r2SCAN gives the Ti_Mo× defect (next to 3 Co, 10 Mo and 1 Ti) in TiMo6Co (No. 12) (24-atom supercell) a density of states within about 0.4 eV of the Fermi level of 0.715 states/eV per atom, a spin polarisation near the Fermi level of 10.92 %, a net spin moment of the cell of 6.163 μB and a largest spin moment on one atom of 1.847 μB.

PBEsol gives the Fe_Mo defect in TaMoN (No. 129) (site fraction 1/8) a density of states within about 0.4 eV of the Fermi level of 0.375 states/eV per atom, a spin polarisation near the Fermi level of 7.38 %, a net spin moment of the cell of 0.481 μB and a largest spin moment on one atom of 0.532 μB.

r2SCAN predicts that the Ti_Mo× defect (site 2 of 3) in TiMo7 (No. 166) (32-atom supercell) has a density of states within about 0.4 eV of the Fermi level of 0.564 states/eV per atom.

PBEsol predicts that Hf4Cu4Ge2Si2BiSb3 (No. 42) has a density of states within about 0.4 eV of the Fermi level of 0.260 states/eV per atom and an energy of mixing from Hf2Cu2GeSiSb2 and Hf2Cu2GeSiBi2 in the P-4m2 structure of 1.793 meV/atom.

PBEsol gives the Zn_In defect (10-fold site) in Ag4In5 (No. 12) (site fraction 1/15) a density of states within about 0.4 eV of the Fermi level of 0.306 states/eV per atom.

HISS gives the V_Ru× defect in BaRuRhP2 (No. 119) (25-atom supercell) a density of states within about 0.4 eV of the Fermi level of 0.292 states/eV per atom.

PBEsol predicts that the Sn_In defect in CoCuIn (No. 63) (site fraction 1/8) has a density of states within about 0.4 eV of the Fermi level of 0.741 states/eV per atom, a net spin moment of the cell of 0.082 μB and a largest spin moment on one atom of 1.260 μB.

r2SCAN gives Zn substituting for Ga in ZrAuGaSn (Pmmm) (1 in 8) a density of states within about 0.4 eV of the Fermi level of 0.392 states/eV per atom.

PBEsol predicts that PtPd2Te4Se2 (No. 8) (remark: doubtful: the average over energy may be far from the value at the Fermi level itself, and can even change the other way) has a density of states within about 0.4 eV of the Fermi level of 0.416 states/eV per atom.

r2SCAN gives the V_Sn× defect (next to 5 Ni and 1 Sn) in Ni7Sn8 (No. 10) (30-atom supercell) a density of states within about 0.4 eV of the Fermi level of 0.469 states/eV per atom.

HSE06 gives a neutral Ag vacancy (next to 6 Ag and 6 Cu) in Ag5Cu4 (P31m) (27-atom cell) a density of states within about 0.4 eV of the Fermi level of 0.240 states/eV per atom.

r2SCAN+SOC predicts that Y substituting for La in LaRuSi2 (P21/m) (1 in 8) has a density of states within about 0.4 eV of the Fermi level of 0.388 states/eV per atom.

LDA predicts that La4SbP2Se (No. 10) has a density of states within about 0.4 eV of the Fermi level of 0.294 states/eV per atom.

HISS gives Ag8Cu (No. 164) a density of states within about 0.4 eV of the Fermi level of 0.213 states/eV per atom.

PBEsol predicts that the V_Ta× defect (6-fold site) in Ta3Si2 (No. 127) (30-atom supercell) has a density of states within about 0.4 eV of the Fermi level of 0.424 states/eV per atom.

rVV10 predicts that D03 Fe3Ga has a density of states within about 0.4 eV of the Fermi level of 1.032 states/eV per atom, a spin polarisation near the Fermi level of -32.54 % and a largest spin moment on one atom of 2.377 μB. Experimentally, Fe3Ga (Fm-3m) has an ordered moment of 1.7 μB (for Fe).